Ra2LaSbO6 (R-3, rhombohedral), fixed Ra2LaBiO6 cell; HSE06+BSE (remark: doubtful); lowest direct exciton binding energy: 0.747 eV; n(589 nm) with excitonic effects: 2.096
thortveitite (Sc2Si2O7) (C2/m, monoclinic); G0W0+BSE; lowest direct exciton binding energy: 1.167 eV; energy of the lowest optically active exciton: 7.317 eV; n(589 nm) with excitonic effects: 1.805 [measured: refractive index = 1.785 (at 589 nm, middle principal value)]
Rb4HCl2Br (P2/m, monoclinic), uniaxial [100] strain of +0.5%; G0W0+BSE; lowest direct exciton binding energy: 1.418 eV; energy of the lowest optically active exciton: 5.130 eV; n(589 nm) with excitonic effects: 1.624
LaTaO4 (I41/a, tetragonal), 1.5 GPa; HSE06+BSE (remark: doubtful); lowest direct exciton binding energy: 0.904 eV; energy of the lowest optically active exciton: 5.670 eV; n(589 nm) with excitonic effects: 2.129
Li5AuO4 (C2/m, monoclinic); HSE06+BSE; lowest direct exciton binding energy: 2.209 eV
CuC2N3 (Cmcm), -2% biaxial strain in the (001) plane; HSE06+BSE; lowest direct exciton binding energy: 0.707 eV; energy of the lowest optically active exciton: 3.248 eV; n(589 nm) with excitonic effects: 2.296
RbBrF2 (P63/mmc, hexagonal); HSE06+BSE; lowest direct exciton binding energy: 3.674 eV; energy of the lowest optically active exciton: 3.269 eV
AlTaO4 (P2/c), on the lattice of AlVO4; HSE06+BSE; lowest direct exciton binding energy: 0.768 eV; energy of the lowest optically active exciton: 5.048 eV; n(589 nm) with excitonic effects: 2.122
scheelite-type YVO4 (I41/a), -3% biaxial strain in the (100) plane, other dimensions held; HSE06+BSE; lowest direct exciton binding energy: 0.886 eV; energy of the lowest optically active exciton: 3.806 eV; n(589 nm) with excitonic effects: 2.300 [measured: unstrained YVO4 (tetragonal, I41/amd): refractive index = 2.1 (single crystal, average index)]
Tl2CdZnF6 (Fm-3m, cubic), fixed Cs2CdZnF6 cell; G0W0+BSE; lowest direct exciton binding energy: 0.980 eV; n(589 nm) with excitonic effects: 1.865
AgTlGeF6 (P312), -4.5% biaxial strain in the (0001) plane; HSE06+BSE; lowest direct exciton binding energy: 2.090 eV; n(589 nm) with excitonic effects: 1.657
Mg3ZnSi2O8 (Cm, monoclinic), uniaxial [001] strain of +2%; HSE06+BSE; lowest direct exciton binding energy: 0.660 eV; n(589 nm) with excitonic effects: 1.855
MgWO4 (I41/a, tetragonal); HSE06+BSE; lowest direct exciton binding energy: 1.013 eV; n(589 nm) with excitonic effects: 2.120 [measured: MgWO4 (P2/c): refractive index = 2.0478 (at 633 nm, middle principal value, prism coupler)]
C3IN (P21/m, monoclinic), 1.5 GPa; HSE06+BSE; lowest direct exciton binding energy: 1.545 eV; energy of the lowest optically active exciton: 3.627 eV
Li2CdTiO4 (I-4, tetragonal); HSE06+BSE; lowest direct exciton binding energy: 0.608 eV; energy of the lowest optically active exciton: 4.609 eV; n(589 nm) with excitonic effects: 2.026
CaF2 (Fm-3m, cubic); HSE06+BSE; lowest direct exciton binding energy: 1.317 eV; energy of the lowest optically active exciton: 8.383 eV; n(589 nm) with excitonic effects: 1.573 [measured: exciton binding energy = 1 eV (single crystal, from exciton peak to conduction band bottom, spectra accuracy about 0.6 eV, X-ray emission/quantum yield spectra), refractive index = 1.43 (typical value)]
anatase-type ZrO2; HSE06+BSE; lowest direct exciton binding energy: 0.514 eV; energy of the lowest optically active exciton: 5.268 eV; n(589 nm) with excitonic effects: 2.151 [measured: ZrO2 (phase not stated): refractive index = 2.19 (average index)]
LuTaO4 (I41/a, tetragonal); HSE06+BSE (remark: doubtful); lowest direct exciton binding energy: 0.828 eV; energy of the lowest optically active exciton: 5.513 eV; n(589 nm) with excitonic effects: 2.179
NaLa2NbO6 (R3, rhombohedral); G0W0+BSE (remark: doubtful); lowest direct exciton binding energy: 1.072 eV; energy of the lowest optically active exciton: 5.070 eV; n(589 nm) with excitonic effects: 2.106
AgSnGaF6 (P3), +3% biaxial strain in the (0001) plane; HSE06+BSE; lowest direct exciton binding energy: 2.485 eV; energy of the lowest optically active exciton: 4.362 eV; n(589 nm) with excitonic effects: 1.849
Ta2O5 (C2/m, monoclinic), +2% biaxial strain in (100), no Poisson relaxation; HSE06+BSE; lowest direct exciton binding energy: 0.731 eV; energy of the lowest optically active exciton: 3.510 eV; n(589 nm) with excitonic effects: 2.172 [measured: unstrained Ta2O5 (phase not stated): refractive index = 2.28 (at 400 nm)]
Na2MgHgF6 (R3, rhombohedral), uniaxial [1-100] strain of +0.5%; G0W0+BSE; lowest direct exciton binding energy: 1.795 eV; energy of the lowest optically active exciton: 4.966 eV; n(589 nm) with excitonic effects: 1.523
Ba2ZrSnO6 (Fm-3m, cubic); G0W0+BSE; lowest direct exciton binding energy: 0.683 eV; n(589 nm) with excitonic effects: 2.031
Rb2BeO2 (I4/mmm, tetragonal), fixed K2BeO2 cell; G0W0+BSE; lowest direct exciton binding energy: 0.865 eV; n(589 nm) with excitonic effects: 1.696